Simulation summary

Q: What does r2SCAN meta-GGA give for CaHfN2 (space group P63/mmc)?
A: The volume is 13.0 Å³ per atom.

Task: estimate the r2SCAN meta-GGA result for Cr11FeSi24 (space group C222).
Answer: volume 11.6 Å³ per atom

Task: estimate the r2SCAN meta-GGA result for RaTm2Se4 (space group Pnma).
Answer: volume 28.9 Å³ per atom

Task: estimate the r2SCAN meta-GGA result for ScZr2As3 (space group P4/nmm).
Answer: volume 20.4 Å³ per atom

Q: What does r2SCAN+rVV10 give for Y2SeS2 (space group C2/c)?
A: The volume is 26.2 Å³ per atom.

Q: What does r2SCAN+U give for Cu3Al4O8 (space group P21/c)?
A: The volume is 9.8 Å³ per atom.

Task: estimate the r2SCAN meta-GGA result for ThPd6Sn (space group Fm-3m).
Answer: volume 17.2 Å³ per atom

Q: What does r2SCAN meta-GGA give for Hf24Si7PoO64 (space group P-42m)?
A: The volume is 10.7 Å³ per atom.

Q: What does r2SCAN0 give for PbSc7In7ZrF48 (space group P1)?
A: The volume is 16.0 Å³ per atom.

Q: What does r2SCAN-L give for HgPt4Te3 (space group Pm)?
A: The volume is 23.8 Å³ per atom.

Q: What does r2SCAN meta-GGA give for NaHf3Zr6Al6C12Bi2 (space group R-3m)?
A: The volume is 13.9 Å³ per atom.

Q: What does r2SCAN meta-GGA give for Si5O4Se6 (space group P42/m)?
A: The volume is 49.9 Å³ per atom.

Q: What does r2SCAN meta-GGA give for NaY2OF5 (space group I-4m2)?
A: The volume is 13.1 Å³ per atom.

Q: What does r2SCAN+rVV10 give for MoTe2O7 (space group P-1)?
A: The volume is 13.9 Å³ per atom.
When MoTe2O7 (P21/c) is measured, the volume is 14.51 Å³/atom (diffraction).

Q: What does r2SCAN meta-GGA give for Cs2Ti6O6N3 (space group P-3)?
A: The volume is 20.2 Å³ per atom.

Task: estimate the r2SCAN+rVV10 result for Ba2W3S8 (space group P321).
Answer: volume 24.6 Å³ per atom

Q: What does r2SCAN meta-GGA give for Ac4Bi2O (space group I4/mmm)?
A: The volume is 34.0 Å³ per atom.

Task: estimate the r2SCAN meta-GGA result for HgTa2O6 (space group Pbcn).
Answer: volume 13.0 Å³ per atom

Q: What does r2SCAN meta-GGA give for CsInO2 (space group Pna21)?
A: The volume is 21.4 Å³ per atom.

Task: estimate the r2SCAN meta-GGA result for TaMo5N9 (space group Cm).
Answer: volume 11.0 Å³ per atom

Task: estimate the r2SCANh result for Bi4Ge5O14(CO4) (space group Pm).
Answer: volume 14.2 Å³ per atom

Task: estimate the r2SCAN meta-GGA result for GaAl3O6 (space group Ia-3).
Answer: volume 9.1 Å³ per atom

Q: What does r2SCAN meta-GGA give for PbSc2S4 (space group Cmcm)?
A: The volume is 21.8 Å³ per atom.
Experiment gives PbSc2S4 (Pnma) a volume of 21.40 Å³/atom (diffraction).

Q: What does r2SCAN meta-GGA give for Al7Ge33 (space group P-3)?
A: The volume is 22.3 Å³ per atom.